First-principles data

| formula | symmetry | case | measured | method | remark | result |
|---|---|---|---|---|---|---|
| monoclinic Nb3TaAsP3 | C2 | - | - | PBEsol | - | formation energy per atom -1.0 eV atom⁻¹ |
| orthorhombic SeS | P212121 | Cl substituting for Se (Cl(Se)) (site 2 of 2), 1/16 substitution | - | r2SCAN+D3(BJ) | - | substitution energy 0.3 eV |
| tetragonal Zn2Co5Fe(100) | I4/mmm | film 5.9 angstroms in thickness | - | HSE06 | doubtful: the cells may be in different spin or electronic states, so their differences needn't come from the stated change | total magnetic moment per atom 1.5 μB/atom |
| monoclinic PdAg2F4 | P21/c | - | - | HSE06 | doubtful | mh* (harmonic average over directions) 1.833 m_0 |
| cubic AlFe | Pm-3m | - | ordered moment = 0 μB (for Fe) | HSE06 | - | near-Fermi-level density of states (DOS, window half-width ≈ 0.4 eV) 0.761 states/eV per atom; electron spin polarization in an energy window around EF -83.73 %; maximum atom-resolved spin moment 1.000 Bohr magnetons |
| HgSe | Pnma | - | HgSe (zincblende, F-43m): bulk modulus = 50 GPa | r2SCAN+D3(BJ) | - | B0 22 GPa |
| SnTi2 | - | (10-10)-oriented film, t ≈ 8 Å, outermost Sn atoms replaced with Ga | - | PBEsol+DMFT | - | calculated electronic band gap 0.0 eV |
| monoclinic Al3As2Sb | Pm | neutral H in an interstitial position (H(i)), relative to the pure elements, supercell of 48 atoms | - | r2SCAN | - | defect formation enthalpy ΔHf 1.6 eV |
| Zn2SiO4 | I-42d | Se substituting for Si, 1 in 6 | - | mBEEF | doubtful: it includes the strain energy of another functional's geometry | substitution energy 8.9 eV |
| orthorhombic Ga3NiPt4Y2 | C222 | Al substituting for Pt (Al(Pt)) (site 2 of 3), 1/12 substitution | - | PET-OMat-S (machine-learned potential) | - | substitution energy 0.8 eV |
| Ti4PtZn | - | (101) film, about 9 Å thick | - | HSE03 | - | work function 3.2 eV |
| cubic Mn2GeS4 | Fd-3m | - | Mn2GeS4 (orthorhombic, Pnma): ordered moment = 4.7 μB (for Mn, 4.2 K) | HSE12s | - | maximum atom-resolved spin moment 4.578 Bohr magnetons |
| NiAuZn3 | P21/m | - | - | HSE06 | - | calculated electronic band gap 0.0 eV |
| γ′-Ni3Al | Pm-3m | Zn substituting for Ni, 1 in 24 | - | HSE06 | doubtful | substitution energy 0.6 eV |
| K2OsBr6 | Fm-3m | neutral Br-on-Os antisite, 36-atom cell | - | r2SCAN | doubtful: the cell's symmetry or starting geometry may have kept it from a lower structure | average outward breathing displacement of the defect's nearest neighbours 0.299 Å; largest displacement of a host atom 0.299 Å |
| orthorhombic Cs4Au2AsBi | Amm2 | Ge substituting for Bi (Ge(Bi)), 1/4 substitution | - | r2SCAN | - | M_tot per cell 1 Bohr magnetons; maximum atom-resolved spin moment 0.223 Bohr magnetons |
| trigonal PdCs2TeO6 | P-3m1 | - | - | PBEsol | - | B0 35 GPa |
| orthorhombic ordered PbTe0.875Se0.125 | Fmm2 | - | - | GFN1-xTB (tight binding) | - | maximum zone-centre vibrational frequency of the computational cell 165.5 cm-1; energy relative to the composition-weighted average of PbTe and PbSe in their Cmcm forms -0.301 meV atom⁻¹ |
| rhombohedral Al2Ga3PSb4(11-20) | R3m | film 8.5 angstroms in thickness | - | AM05 | - | electron affinity 3.8 eV |
| orthorhombic AuV2S4 | Imm2 | neutral Au-site vacancy (v(Au)), supercell of 35 atoms | - | PBEsol | - | near-Fermi-level density of states (DOS, window half-width ≈ 0.4 eV) 0.611 states/eV per atom |
| monoclinic InHgCuTe3 | Cm | neutral Cu-on-Te antisite defect (Cu(Te)) (next to 1 Cu, 1 Hg and 2 In), supercell of 36 atoms | - | HSE06 | - | calculated energy gap between occupied and unoccupied states 0.000 eV |
| Pd2Au2Bi | - | (100) film, about 14 Å thick (on the ordered crystal's own axes), with Cu for the outermost Au | - | optPBE-vdW | - | near-Fermi-level density of states (DOS, window half-width ≈ 0.2 eV) 0.510 states/eV per atom |
| monoclinic La3NPBi(110) | P21/m | film 7.7 angstroms in thickness | - | r2SCAN+D3(BJ)-ATM+SOC | - | electron affinity 2.8 eV |
| chalcostibite CuSbS2 | Pnma | Cr substituting for Cu (Cr(Cu)), 1/8 substitution | CuSbS2 (Pnma): band gap = 1.5 eV (direct, p-type) | HSE06 | - | calculated largest gap near EF 0.826 eV; calculated energy gap between occupied and unoccupied states 0.826 eV; M_tot per cell 5 Bohr magnetons; maximum atom-resolved spin moment 3.856 Bohr magnetons |
| orthorhombic Cu2Sr3Ge3 | Cmcm | neutral Sr-site vacancy (V(Sr)) (9-fold site), supercell of 32 atoms | - | optB88-vdW | - | near-Fermi-level density of states (DOS, window half-width ≈ 0.4 eV) 0.505 states/eV per atom |
| orthorhombic PtSi | Pnma | - | - | OFR2 | - | near-Fermi-level density of states (DOS, window half-width ≈ 0.4 eV) 0.240 states/eV per atom |
| atokite (SnPd3) | - | Re substituting for Pd (Re(Pd)), 1/24 substitution | - | LDA | doubtful: the moment doesn't fit the electron count, so bands are partly filled on this k-mesh | M_tot per cell 1.763 Bohr magnetons; maximum atom-resolved spin moment 1.005 Bohr magnetons |
| orthorhombic ordered MoS0.5Se1.5 | Pmm2 | neutral Mo-site vacancy (V(Mo)) (site 4 of 4), relative to the pure elements, supercell of 48 atoms | - | PET-OMat-S (machine-learned potential) | doubtful: it includes the strain energy of another functional's geometry | defect formation enthalpy ΔHf 4.8 eV |
| trigonal Ga3Ni9B2C | P-3m1 | - | - | PBEsol | - | formation energy per atom -0.2 eV atom⁻¹ |
| tetragonal Co2SrN2 | I4/mcm | - | - | HSE06 | - | volume 15 Å3/atom |
| tetragonal Pt2MnZr(100) | I4/mmm | film 6.0 angstroms in thickness | - | PBEsol | - | surface energy γ 2.2 J/m^2 |
| B2AsP | P-4m2 | - | - | PBEsol | - | strong-absorption onset (α = 10 μm⁻¹) 3.391 eV; optical reflectivity at a wavelength of 589 nm 29.69 %; refractive index at a wavelength of 589 nm 3.394; extinction coefficient at 589 nm 0.029; refractive index at a wavelength of 193 nm 2.355; extinction coefficient at 193 nm 3.671 |